DFT results

With r2SCAN, we obtain for tetragonal B2FeIr5Sc2 (P4/mbm, No. 127) an a of 9.352 Å and a c-axis length of 3.038 Å. Measurements on B2FeIr5Sc2 (P4/mbm) find a = 9.373, c = 3.028 Å (diffraction).
Calculations on Rb substituting for K in KPbF2Br (C2/c) (1 in 6) with LDA yield a substitution energy E_sub of 0.1 eV.
Calculations on a 2D form of trigonal Br6Li2Pt (P-31m, No. 162) (1 layer) with rVV10 yield a formation enthalpy of -1.1 eV atom⁻¹.
Calculations on the hexagonal CsLuTe2(11-20) surface (P63/mmc, No. 194) (4.4 Å film) with r2SCAN yield a conduction band minimum below the vacuum level of 2.4 eV.
With HSE12s, we obtain for I replacing Te (site 1 of 3) in monoclinic AlBa2Te4 (P21/m, No. 11) (1 in 16) (remark: doubtful: this method may have relaxed the cell to another structure than the given one) a density of electronic states g(E) within roughly 0.4 eV on either side of the Fermi level of 0.087 states/eV per atom.
Calculations on the (010) surface of MgZn6Ga2 (Immm) (3.7 Å film) with r2SCAN (remark: doubtful) yield a WF of 4.0 eV.
Calculations on Mg5Zr4 (I4/mmm) with PET-OMAD-S (machine-learned potential) yield a Voigt–Reuss–Hill shear modulus of 24.04 GPa, a VRH Young's modulus of 62.88 GPa, an elastic constant C11 of 81.68 GPa, an elastic constant C12 of 28.52 GPa, an elastic constant C13 of 51.46 GPa and an elastic constant C33 of 66.70 GPa.
With N12-SX, we obtain for the (11-20) surface of MgCd3STe3 (P3m1) (6.7 Å film) (remark: doubtful: it includes the strain energy of another functional's geometry) a surface energy γ of 0.2 J m-2.